Computed values

GaPrBa2Se5 (Cmc21) by r2SCAN+rVV10 (remark: 4f moments left out) -> net spin moment 0.00 μB per atom
BaPbAl4O8 (Imm2) by HSE06 -> net spin moment 0.00 μB per atom
GaWTi2 (P4/mmm) by r²SCAN -> net spin moment 0.00 μB per atom
Ba2TmCu3O7 (Pmmm) by GGA-PBEsol (remark: 4f moments left out) -> net spin moment 0.00 μB per atom
RhLaTeO6 (P-31c) by r²SCAN -> net spin moment 0.00 μB per atom
Y2CSe (R-3m) by rev-vdW-DF2 -> net spin moment 0.00 μB per atom
Zr2Rh3Pd3 (Pmmm) by r²SCAN -> net spin moment 0.13 μB per atom
Bi3Y4Te (R-3m) by r2SCAN+rVV10 -> net spin moment 0.00 μB per atom
FeNi4S4 (I-42m) by r²SCAN -> net spin moment 0.01 μB per atom
hexagonal BiPO4 (P3121) by r²SCAN -> net spin moment 0.00 μB per atom
ZrLaSbO6 (P312) by r2SCANh -> net spin moment 0.00 μB per atom
Al2VO5 (C2/c) by r2SCAN+U -> net spin moment 0.00 μB per atom
K2P2S6 (Immm) by r2SCAN+rVV10 -> net spin moment 0.00 μB per atom
La2O2Se (P-3m1) by r²SCAN -> net spin moment 0.00 μB per atom
Co4ZnSi3 (R3) by r²SCAN -> net spin moment 0.27 μB per atom
Ga2ZnGeN4 (Pmn21) by r2SCAN+rVV10 -> net spin moment 0.00 μB per atom
HfAmBa2O6 (P4/mmm) by r²SCAN -> net spin moment 0.00 μB per atom
Ca5Bi3O (Fmmm) by HSE06 (remark: the magnetic order is undecided) -> net spin moment 0.05 μB per atom
InBaGeF (P3m1) by HSE06 -> net spin moment 0.00 μB per atom
CoHfGe2 (P4/nmm) by r²SCAN -> net spin moment 0.00 μB per atom
L12 Ni3Ge by r2SCAN+rVV10 -> net spin moment 0.00 μB per atom
GePN3 (P21) by HSE06 -> net spin moment 0.00 μB per atom
Ir5Mn (P2/m) by r2SCAN+rVV10 -> net spin moment 0.00 μB per atom
La3PbO2 (I4/mmm) by r²SCAN -> net spin moment 0.00 μB per atom
La3TeS2 (P-3m1) by r2SCAN+rVV10 -> net spin moment 0.00 μB per atom
SnGeO4 (P3121) by r²SCAN -> net spin moment 0.00 μB per atom
Cd3Hg2SeS4 (I-4m2) by r2SCAN+rVV10 -> net spin moment 0.00 μB per atom
cubic BaFeO3 (Pm-3m) by r2SCAN+U -> net spin moment 0.80 μB per atom [experimental value: saturation moment per atom 0.7 μB (cubic perovskite, powder, in a saturating field, magnetisation)]
La4Ir2I3 (P-3m1) by vdW-DF3-opt2 -> net spin moment 0.00 μB per atom
ilmenite-type VCuO3 (R-3) by HSE06 -> net spin moment 0.00 μB per atom
NaNbO2 (P63/mmc) by r2SCAN+rVV10 -> net spin moment 0.00 μB per atom
SnAu2Mg7 (R-3m) by r²SCAN -> net spin moment 0.00 μB per atom